DFT results

[EAM (force field)] Pt3Ni2Al (Cmmm): volume = 13.4 Å³ per atom
[MACE-MPA-0 (machine-learned potential)] Ba2TiMoO6 (Fm-3m): volume = 13.7 Å³ per atom
[MACE-MPA-0 (machine-learned potential)] Co7Ag (Fm-3m): volume = 11.8 Å³ per atom
[GFN1-xTB (tight binding)] WMo2TiSe8 (P3m1), +3.6% [11-20] uniaxial strain (remark: doubtful: it relaxed to a cell whose proportions differ from the given one's by over 8%): volume = 19.9 Å³ per atom
[PET-OMAD-S (machine-learned potential)] Sb7O5F11 (C2): volume = 14.8 Å³ per atom
[r²SCAN] Co4AsP3O4 (Cm): volume = 10.9 Å³ per atom
[r²SCAN] Pb3ZnSnS5 (R3m): volume = 24.7 Å³ per atom
[r²SCAN] Al2GeSe (I-42d), biaxially strained by -2.4% in the (001) plane: volume = 23.0 Å³ per atom
[PET-MAD-S 1.6+D3(BJ) (machine-learned potential)] CdZn5Se4Te2 (P31m), biaxially strained by +1.6% in the (0001) plane: volume = 25.7 Å³ per atom
[vdW-DF-C09] Sn3Si2 (R-3m), biaxially strained by -2% in the (0001) plane: volume = 28.4 Å³ per atom
[MACE-MPA-0 (machine-learned potential)] Ni2SiGe (Fm-3m): volume = 12.2 Å³ per atom
[r²SCAN] Na2FeC5N6H4O3 (Pnnm), biaxially strained by -2% in the (001) plane: volume = 13.1 Å³ per atom [observed: unstrained Na2FeC5N6H4O3 (Pnnm): volume 13.47 Å³/atom (100 K, diffraction)]
[MACE-MPA-0 (machine-learned potential)] AcAgSO6 (P312): volume = 13.6 Å³ per atom
[GGA-PBEsol] Ba4AgAuO6 (Cmcm), under an applied pressure of 20 GPa: volume = 14.9 Å³ per atom [observed: Ba4AgAuO6 (Cmcm) at ambient pressure: volume 18.22 Å³/atom (diffraction)]
[PET-OMAD-S (machine-learned potential)] Nb6AlGa (Pm-3): volume = 16.9 Å³ per atom
[PET-MAD-S 1.6 (machine-learned potential)] FrCs3H4O4 (P1), ordered P1 structure with 50% unlike-atom pairs: volume = 18.8 Å³ per atom
[GGA-PBEsol] Zn2Hg2SSe3 (P3m1), biaxially strained by +2.4% in the (0001) plane: volume = 25.4 Å³ per atom
[HSE12s] TaIrNi2 (P4/mmm): volume = 12.9 Å³ per atom
[SevenNet-l3i5 (machine-learned potential)] ThRhAs (P-43m): volume = 23.1 Å³ per atom
[optB88-vdW] ZnPbGe4N2 (P-6m2): volume = 18.5 Å³ per atom
[PET-OMat-S (machine-learned potential)] NbNi5 (C2/m): volume = 11.9 Å³ per atom
[GGA-PBEsol] Li2SrGeSe4 (I-42m), under an applied pressure of 1.5 GPa: volume = 22.7 Å³ per atom
[GGA-PBEsol] FeGe4S2Te3 (Cm): volume = 21.9 Å³ per atom
[PET-MAD-S 1.6+D3(BJ) (machine-learned potential)] C6H4Br2S (P21/c), at 1 GPa: volume = 13.1 Å³ per atom [observed: C6H4Br2S (P21/c) at ambient pressure: volume 14.62 Å³/atom (173 K, diffraction)]
[rev-vdW-DF2] Ta2CSeTe (P3m1): volume = 18.4 Å³ per atom
[r²SCAN] SrCoSn2Ge (I4mm): volume = 22.4 Å³ per atom
[r²SCAN] Ca2CoWO6 (P21/c), spin polarisation off: volume = 11.1 Å³ per atom [observed: Ca2CoWO6 (P21/c): volume 11.67 Å³/atom (diffraction)]
[GGA-PBEsol] HfAl2Ga6 (P6/mmm): volume = 16.9 Å³ per atom
[PET-OMAD-S (machine-learned potential)] Ag2InSeS2 (Cc): volume = 24.2 Å³ per atom
[HSE] CoPt7 (Fm-3m), +1% biaxial strain in the (001) plane (remark: doubtful): volume = 15.0 Å³ per atom
[GGA-PBEsol] RhPt3Cu2Al3 (Pmm2): volume = 15.9 Å³ per atom
[GGA-PBEsol] PtGa2SnO6 (R3): volume = 11.3 Å³ per atom